DFT results

Within the Bethe-Salpeter equation (on r2SCAN's bands), SnCa2I6 [R-3] is found to have a S1 exciton binding energy (BSE) of 0.681 eV, an E(first bright exciton) − E(S1) of 0.000 meV, a total oscillator strength f_tot of the first bright exciton of 0.58 per nm³ and a singlet–triplet exchange splitting of the lowest exciton of 712.4 meV.
ZrPbS3 [Pnma] (temperature: 300) was studied in DFT-r2SCAN, where its four-phonon scattering rate of heat-carrying phonons normalized to their total rate at 300 K (Boltzmann equation, r2SCAN functional) equals 23 % and its cutoff MFP giving half of the total lattice thermal conductivity at 300 K by the BTE with the r2SCAN meta-GGA equals 3.0 nm.
Within DFT-PBEsol, ordered Ba1.5Sr0.5Pd [P-3m1] is found to have a ΔEf of -0.4 eV per atom.
Within DFT-HSE06, rhombohedral AgBiSe2 [R-3m] is found to have a theoretical band gap Eg of 0.7 eV. Experimentally, AgBiSe2 (P-3m1) has a band gap of 0.6 eV (at an unstated temperature).